Calculated properties

r2SCAN gives Os2RaO6 in P4/m a density of 9.90 g/cm³, an energy above competing phases of 82 meV/atom, a cohesive energy of 5.44 eV/atom and a states at Fermi level of 0.36 per eV per atom.
r2SCAN+rVV10 gives RuFeSi in P3m1 a density of 8.57 g/cm³, an energy above competing phases of 17 meV/atom, a cohesive energy of 5.92 eV/atom and a states at Fermi level of 0.20 per eV per atom.
r2SCAN gives SnTl2TeO6 in P-31c an energy of formation of -1.3 eV/atom.
r2SCAN predicts that ZnBaS2 in Pnma has a volume of 25 Å³/atom.
vdW-DF-cx gives LiCu2TaSe4 in I-42m a net moment of 0.0 μB/atom.
r2SCAN+U+rVV10 predicts that VCsBr3 in P63/mmc has a spin polarisation of a current along its best direction of 0.0 %, a largest altermagnetic splitting of 0.00 eV, a mean altermagnetic splitting of 0.000 eV and a lead of the best altermagnetic order over the best other of -0.6 meV per magnetic atom.
r2SCAN gives TiOI in Pmmn (remark: the magnetic order is undecided) a net moment of 0.3 μB/atom.
As measured, VCu3O4 (I-42m) has an optical gap of 1.17 eV (roughly, at an unstated temperature, by diffuse reflectance, on a powder). HSE06 predicts that VCu3O4 in I-42m has a computed least direct gap of 1.98 eV and a density of 5.35 g/cm³.
r2SCAN+rVV10 gives ordered FeSe1.5S0.5 in P21 an energy of formation of -0.4 eV/atom.
r2SCAN gives NaC2N3 in R32 an energy of formation of -0.2 eV/atom.
r2SCAN gives Al2Mn2MoSi4 in C222 a shear modulus of 136.9 GPa and a Young's modulus of 332 GPa.
r2SCAN gives MoGd2LiO6 in C2/m a net moment of 0.0 μB/atom.
HSEsol gives PbCsAsO4 in Pnma an energy of formation of -1.5 eV/atom.
r2SCAN+rVV10 gives SnMn2KO6 in Ama2 a largest atomic moment of 3.27 μB, a magnetisation of 0.00 T and a lead of parallel spins over the best other order of -16 meV per magnetic atom.
r2SCAN+U+rVV10 predicts that cubic FeNaCs2Cl6 has a density of 3.42 g/cm³ and an energy above competing phases of -12 meV/atom.
r2SCAN predicts that LuHf2TaO8 in C2 has a computed band gap of 4.6 eV.